{"compound": "hexagonal close-packed Ta", "method": "EAM (force field)", "remark": "doubtful: it relaxed to a cell whose proportions differ from the given one's by over 8%", "atomic volume [Å³/atom]": 17.7, "lab value": "Ta (P-421m): volume = 18.41 Å³/atom (diffraction)"}
{"compound": "monoclinic ZrPt3Si3Ge", "space_group": "Pm, no. 6", "system": "+1% (001) biaxial strain", "method": "PBE", "electronic DOS in a window of about ±0.2 eV centered on the Fermi energy [states/eV per atom]": 0.417}